formula  space group  system  theory  result  lab value
cubic barium fluoride  Fm-3m  -  PET-OMAD-S (machine-learned potential)  polycrystalline shear modulus in the Voigt-Reuss-Hill approximation 22.16 GPa; aggregate Young's modulus Y (VRH) 59.55 GPa; C11 91.56 GPa; C12 49.36 GPa; C44 22.90 GPa; Poisson's ratio (Voigt–Reuss–Hill average) 0.344  shear modulus = 25.1 GPa (fluorite), Young's modulus = 65 GPa (cubic, 293 K, polycrystal average from single-crystal data), C11 = 90.7 GPa (frankdicksonite, single crystal, 298 K), C12 = 41.57 GPa (single crystal, 298 K), C44 = 25.68 GPa (single crystal, 298 K), Poisson's ratio = 0.31 (fluorite)
CaF2  Fm-3m  at 4 GPa  DFT-PBE  polycrystalline shear modulus in the Voigt-Reuss-Hill approximation 42.28 GPa; aggregate Young's modulus Y (VRH) 110.6 GPa; C11 175.0 GPa; C12 56.35 GPa; C44 33.62 GPa  CaF2 (Fm-3m) at ambient pressure: shear modulus = 42.7 GPa (polycrystal, 298 K, Hill average computed from single-crystal elastic constants), Young's modulus = 103 GPa, C11 = 165 GPa (single crystal, 220 K), C44 = 33.7 GPa (single crystal, 298 K, adiabatic); CaF2 (cubic, Fm-3m) at ambient pressure: C12 = 46 GPa (single crystal, 298 K)
rhombohedral NaInS2  R-3m  -  PET-OMAD-S (machine-learned potential)  polycrystalline shear modulus in the Voigt-Reuss-Hill approximation 29.28 GPa; aggregate Young's modulus Y (VRH) 72.95 GPa; C11 101.4 GPa; C12 35.15 GPa; C13 24.74 GPa; C33 68.67 GPa  -
Au3Pb  Pm-3m  -  EAM (force field)  polycrystalline shear modulus in the Voigt-Reuss-Hill approximation 17.94 GPa; aggregate Young's modulus Y (VRH) 51.00 GPa; C11 120.4 GPa; C12 102.4 GPa; C44 28.40 GPa; Poisson's ratio (Voigt–Reuss–Hill average) 0.422  -
rhombohedral RbO3Cl  R3m  fixed RbO3Br cell  DFT-PBEsol  polycrystalline shear modulus in the Voigt-Reuss-Hill approximation 8.87 GPa; aggregate Young's modulus Y (VRH) 22.24 GPa; C11 31.43 GPa; C12 9.74 GPa; C13 10.67 GPa  -
trigonal NiRhAl  P3m1  -  MACE-MPA-0 (machine-learned potential)  polycrystalline shear modulus in the Voigt-Reuss-Hill approximation 70.34 GPa; aggregate Young's modulus Y (VRH) 185.1 GPa; C11 270.2 GPa; C12 110.4 GPa; C13 105.8 GPa; C33 328.2 GPa  -
rhombohedral GaAlN2  R-3m  -  DFT-PBEsol  polycrystalline shear modulus in the Voigt-Reuss-Hill approximation 178.3 GPa; aggregate Young's modulus Y (VRH) 431.6 GPa; C11 543.5 GPa; C12 123.1 GPa; C13 78.31 GPa  -
Mg2Si  Fm-3m  -  PET-OMAD-S (machine-learned potential)  polycrystalline shear modulus in the Voigt-Reuss-Hill approximation 40.95 GPa; aggregate Young's modulus Y (VRH) 97.18 GPa; C11 107.3 GPa; C12 23.81 GPa; C44 40.43 GPa; Poisson's ratio (Voigt–Reuss–Hill average) 0.186  shear modulus = 47.6 GPa (single crystal, isotropic average of measured single-crystal elastic constants), Young's modulus = 120 GPa (antifluorite), C11 = 121 GPa (300 K), C12 = 22 GPa, C44 = 46.4 GPa (single crystal, 298 K, adiabatic), Poisson's ratio = 0.18
Janus SnSSe  P3m1  -  PBE+D3(BJ)  polycrystalline shear modulus in the Voigt-Reuss-Hill approximation 21.49 GPa; aggregate Young's modulus Y (VRH) 53.66 GPa; C11 113.8 GPa; C12 31.00 GPa; C13 16.18 GPa  -
rock-salt barium selenide  -  -  PET-OMAD-S (machine-learned potential)  polycrystalline shear modulus in the Voigt-Reuss-Hill approximation 20.59 GPa; aggregate Young's modulus Y (VRH) 52.54 GPa; C11 89.51 GPa; C12 13.88 GPa; C44 13.37 GPa; highest Γ-point phonon frequency of the simulation cell 111.8 cm-1  -
RhCuAl2  P4/mmm  -  MACE-MPA-0 (machine-learned potential)  polycrystalline shear modulus in the Voigt-Reuss-Hill approximation 64.85 GPa; aggregate Young's modulus Y (VRH) 170.2 GPa; C11 195.2 GPa; C12 126.5 GPa; C13 124.1 GPa; C33 222.7 GPa  -
orthorhombic Al3PSb2  Imm2  -  PET-OMAD-S (machine-learned potential)  polycrystalline shear modulus in the Voigt-Reuss-Hill approximation 31.29 GPa; aggregate Young's modulus Y (VRH) 79.84 GPa; Poisson's ratio (Voigt–Reuss–Hill average) 0.276; Vickers hardness (empirical model) 4.725 GPa; longitudinal sound velocity vl (polycrystalline) 5.150 km/s; shear sound speed (polycrystalline) 2.866 km/s  -
AlSb  F-43m  at 1 GPa  DFT-PBEsol  polycrystalline shear modulus in the Voigt-Reuss-Hill approximation 29.28 GPa; aggregate Young's modulus Y (VRH) 75.25 GPa; C11 85.03 GPa; C12 45.00 GPa; C44 37.78 GPa  AlSb (F-43m) at ambient pressure: shear modulus = 31.9 GPa, C11 = 87.7 GPa (single crystal, 300 K), C44 = 40.76 GPa; AlSb (cubic ZnS structure, F-43m) at ambient pressure: C12 = 44.3 GPa; AlSb (zincblende, F-43m) at ambient pressure: Young's modulus = 79.4 GPa (isotropic polycrystal average)
trigonal VWCN  P3m1  -  MACE-MPA-0 (machine-learned potential)  polycrystalline shear modulus in the Voigt-Reuss-Hill approximation 136.2 GPa; aggregate Young's modulus Y (VRH) 360.9 GPa; C11 543.5 GPa; C12 247.1 GPa; C13 220.0 GPa; C33 630.2 GPa  -
LT-TiPtGe  -  at a pressure of 3 GPa  PET-OMAD-S (machine-learned potential)  polycrystalline shear modulus in the Voigt-Reuss-Hill approximation 60.40 GPa; aggregate Young's modulus Y (VRH) 162.2 GPa; C11 224.1 GPa; C12 145.2 GPa; C44 80.38 GPa; Poisson's ratio (Voigt–Reuss–Hill average) 0.342  -
rhombohedral MgSiO3 (magnesium metasilicate)  R-3c  -  PET-MAD-S 1.6 (machine-learned potential)  polycrystalline shear modulus in the Voigt-Reuss-Hill approximation 62.28 GPa; aggregate Young's modulus Y (VRH) 157.6 GPa; C11 266.1 GPa; C12 93.34 GPa; C13 44.94 GPa; C33 158.1 GPa  MgSiO3 (perovskite, Pnma): shear modulus = 177 GPa (298 K, Brillouin scattering); MgSiO3 (phase not stated): Young's modulus = 90 GPa (ceramic)